Calculated properties

Li2ClF in P4/mmm, #123, (110) slab, 11.8 Å thick; DFT-LDA; calculated smallest direct gap: 6.468 eV
GaAl5P2As4 in Cm, #8, neutral arsenic self-interstitial, 36-atom host supercell; GGA-PBE; maximum host-atom displacement: 1.091 angstrom
BiSbTe3 in P2/m; PBE+D3(BJ); unit-cell parameter a: 7.508 angstrom; b-axis lattice constant: 4.326 angstrom; cell parameter along the c axis: 10.36 angstrom; mass per unit volume: 7.263 g cm⁻³; avg. NN distance rNN: 3.052 angstrom; conventional unit-cell parameter β: 104.0 degrees
HfSSe in P3m1, #156, ultrathin sheet, 1L; optB88-vdW; calculated smallest direct gap: 1.594 eV
intermetallic CaMg2Bi2 in P-3m1, #164; DFT-LDA; calculated smallest direct gap: 0.376 eV
InGa2AlP4 (indium gallium aluminum phosphide) in Amm2, #38; HSE; calculated largest gap near EF: 1.908 eV; calculated occupied-unoccupied gap: 1.908 eV
CuAlCr4S8 (copper aluminum chromium sulfide) in I-4m2, #119, cobalt incorporated on the chromium sublattice, 1/8 substitution; PET-OMat-S (machine-learned potential); substitution energy: 1.1 eV
AgBiAsI in R3m, #160, (11-20) slab, 8.3 Å thick; HSE06+D3(BJ) (remark: doubtful: the cells may differ in a second way, such as a distortion that only some of them made, so their differences needn't come from the stated change); calculated smallest direct gap: 1.067 eV
Mg5In in P-62m, (10-10) surface, 14.4 Å film; r²SCAN (remark: doubtful: it includes the strain energy of another functional's geometry); surface formation energy: 0.8 J/m^2
Mo, (110) film, about 9 Å thick, with Fe for the outermost Mo; GGA-PBE; magnetization M: 1.3 μ_B/atom
CrB-type YGe, (010) slab, 5.4 Å thick; GGA-PBE; D(E) averaged from about 0.2 eV below to about 0.2 eV above EF: 1.001 states/eV per atom
Mg2SnGe5O8 in Pm, #6; GGA-PBEsol; mass per unit volume: 5.093 g cm⁻³; avg. NN distance rNN: 1.968 angstrom; unit-cell parameter a: 4.250 angstrom; b-axis lattice constant: 3.993 angstrom; cell parameter along the c axis: 12.79 angstrom; conventional unit-cell parameter β: 98.49 degrees
intermetallic HfZr3Mn8 in P3m1, #156; SevenNet-0 (machine-learned potential); B0: 165 GPa
ScFeO3 (scandium iron oxide) in R32, #155, hafnium incorporated on the scandium sublattice, 1/8 substitution; GGA-PBE (remark: not the ground state); unit-cell parameter a: 5.225 angstrom; cell parameter along the c axis: 14.24 angstrom; avg. dopant–NN distance (6 neighbors): 2.098 angstrom; ΔV/V (per-atom volumes): -0.502 %
Co2Al5 in P63/mmc, Zn substituting for Al (next to 10 Al and 3 Co), 1 in 20; MACE-MPA-0 (machine-learned potential); substitution energy: 0.4 eV
graphite (C) in P6_3/mmc, #194; rev-vdW-DF2; unit-cell parameter a: 2.466 angstrom; cell parameter along the c axis: 6.608 angstrom; vs measured: a = 2.47, c = 6.724 Å (2H graphite, X-ray powder diffraction)
Hf3Ti2MoN6 (hafnium titanium molybdenum nitride) in P-62m, #189; PET-MAD-S 1.6 (machine-learned potential); B0: 249 GPa
alpha-cristobalite SiO2, (001) slab, 7.0 Å thick; GGA-PBE; valence band maximum below the vacuum level: 7.8 eV; vs measured: SiO2 (amorphous): ionisation energy 9.4 eV
Hf3NbN4 (hafnium niobium nitride) in C2/m, #12; GGA-PBE; minimum interatomic distance: 2.212 angstrom
K4HgP2 (potassium mercury phosphide) in R-3m, #166; GGA-PBE (remark: doubtful: it includes the strain energy of another functional's geometry); formation energy from the elements: -0.4 eV atom⁻¹
B2 FeAl, neutral iron vacancy defect, 32-atom host supercell; GGA-PBE; D(E) averaged from about 0.4 eV below to about 0.4 eV above EF: 1.048 states/eV per atom; spin polarisation near the Fermi level: -62.76 %; total spin moment per cell: 11.07 μ_B; maximum spin magnetic moment on a single atom: 1.893 μ_B
h-MgO, (10-10) slab, 18.3 Å thick; GGA-PBE; valence band maximum below the vacuum level: 5.2 eV; vs measured: MgO (Fm-3m): ionisation energy 6.7 eV (MIES)
SrH2 (strontium hydride), slab cut parallel to the (111) plane, approx. thickness 10 Å, Br instead of the outermost H; WC; valence band maximum below the vacuum level: 6.5 eV
intermetallic Co2Ni2AlIn3 in I4mm, #107; PET-OMat-S (machine-learned potential); mean atomic volume: 15 Å3/atom
RhO2 (rhodium oxide) in P4_2/mnm, #136; GGA-PBE; D(E) averaged from about 0.2 eV below to about 0.2 eV above EF: 0.620 states/eV per atom
Nb3Te4 in P63/m, (0001) surface, 9.1 Å film; GGA-PBE; avg. NN distance rNN: 2.755 angstrom; height difference between the highest and lowest nuclei in the film: 8.108 angstrom; minimum interatomic distance: 2.665 angstrom
ZnGeO3 in C2/m, #12; MACE-MPA-0 (machine-learned potential); mean atomic volume: 11 Å3/atom
Al in I4/mmm; PET-OMAD-S (machine-learned potential); mean atomic volume: 16 Å3/atom; vs measured: Al (Fm-3m): volume 16.41 Å³/atom (diffraction)
intermetallic RuAl2 in I4/mmm, #139, (110) slab, 8.9 Å thick; r²SCAN; surface formation energy: 1.9 J/m^2
cubic K2AgSbCl6; PW91; calculated VBM–CBM gap: 1.3 eV
hexagonal MnFeP; r²SCAN; calculated VBM–CBM gap: 0.0 eV
In2SbAs in P-4m2, #115; r2SCAN+D3(BJ) (remark: doubtful: it includes the strain energy of another functional's geometry); ΔE_mix vs. F-43m InSb and F-43m InAs: 24.34 meV/atom